DFT results

HSE06 hybrid DFT gives tetragonal Pt2KP2 in I4/mmm, #139 a computed band gap of 0.00 eV. N12-SX predicts that In3Al2N2P3 in R3m (+2.4% uniaxial strain along [1-100], other dimensions held) has a computed band gap of 0.00 eV. HSE06 hybrid DFT gives VPt2S3Se3 in P3m1 a computed band gap of 0.00 eV. HISS+SOC predicts that hexagonal titanium monosulphide (TiS) in P-6m2, #187 has a computed band gap of 0.00 eV. r2SCAN+rVV10 predicts that rhombohedral Al3GaInN5 in R3m, #160 has a computed band gap of 1.47 eV. HSE06 hybrid DFT gives tetragonal AlGaN2 in P-4m2, #115 (biaxially strained by +1.6% in the (001) plane, cell otherwise fixed) a computed band gap of 3.87 eV. r2SCAN+SOC predicts that ZrAl3-type InPd3 in I4/mmm, #139 (+2% axial strain in the [001] direction) has a computed band gap of 0.00 eV. r2SCAN meta-GGA predicts that orthorhombic GeSi5C2 in Amm2, #38 (under 3 GPa) has a computed band gap of 0.00 eV. HSE06 hybrid DFT gives tetragonal In2PdAgAu2 in P-4m2, #115 a computed band gap of 0.00 eV. r2SCAN meta-GGA predicts that monoclinic GaInV10 in C2/m, #12 ((100) biaxial strain, ε = +2%) has a computed band gap of 0.00 eV. HSE06 hybrid DFT predicts that CuIr3 in Cmmm (-1.2% uniaxial strain along [100]) has a computed band gap of 0.00 eV. r2SCAN meta-GGA predicts that tetragonal gallium(III) arsenate (GaAsO4) in I41/amd, #141 (remark: doubtful: two programs disagree under PBEsol) has a computed band gap of 2.51 eV. HSE06 hybrid DFT predicts that orthorhombic AuLuSrS3 in Cmcm, #63 has a computed band gap of 2.62 eV. When unstrained Cu2GeS3 (Cc) is measured, the band gap is 1.65 eV (powder, 295 K, quantum-efficiency edge). M06-SX gives monoclinic copper germanium sulphide ((010) biaxial strain, ε = +0.5%) a computed band gap of 1.52 eV. vdW-DF3-opt2 predicts that monoclinic NbTiSe4 in P2/m, #10 ((001) biaxial strain, ε = +1%) has a computed band gap of 0.00 eV. HSE06 hybrid DFT predicts that Rb5K3S4 in Pm has a computed band gap of 3.09 eV. r2SCAN meta-GGA gives rhombohedral Ga3RuMg2 in R-3m, #166 a computed band gap of 0.00 eV. r2SCAN+SOC gives tetragonal InPtRhTi in I-4m2, #119 a computed band gap of 0.00 eV. rVV10 gives trigonal Sn3S4Te2 in P-3m1, #164 a computed band gap of 0.00 eV. rMS-RPBEl predicts that orthorhombic ZnCuAuAg in Pmmm, #47 (lattice parameters set to RhAuCuZn values) has a computed band gap of 0.00 eV. HSE06 hybrid DFT predicts that rhombohedral GeSi11C2 in R3m, #160 (-2.4% [0001] uniaxial strain, lateral dimensions fixed) has a computed band gap of 0.00 eV. Experiment gives Bi2Se2Te (alloy, R-3m) a band gap of 0.25 eV (ARPES at 10-80 K). B1WC gives skippenite (Bi2Se2Te) a computed band gap of 1.33 eV. PBEsol+DMFT gives tetragonal AuAg2Nb in I4/mmm, #139 a computed band gap of 0.00 eV. HISS gives ZrTiSe4 in P-1 (remark: doubtful: this method may have relaxed the cell to another structure than the given one) a computed band gap of 1.33 eV. Experimentally, CaMgSi (Pnma) has a band gap of 0.26 eV (photoemission). HSE06 hybrid DFT gives CaMgSi in F-43m a computed band gap of 1.13 eV. HSE06 hybrid DFT gives monoclinic AlYSi2O7 in C2, #5 a computed band gap of 6.74 eV. PBEsol+D3(BJ) gives orthorhombic In2S2Se in Imm2, #44 (remark: doubtful: the gap is so narrow that the bands may be crossed or inverted) a computed band gap of 0.12 eV. HSE06 hybrid DFT gives monoclinic TiKO3 in C2/m, #12 a computed band gap of 3.37 eV. DFT (PBEsol) predicts that MgGa2O4 in Cmcm has a computed band gap of 2.80 eV. LDA (VWN) gives trigonal Mg7CaO8 in P3m1, #156 a computed band gap of 3.31 eV. HSE06 hybrid DFT predicts that PdPt5 in C2/m has a computed band gap of 0.00 eV. HSE06 hybrid DFT predicts that Ag2GeS2Te in Cmc21 (+3% shear strain between [010] and [001]) has a computed band gap of 1.41 eV.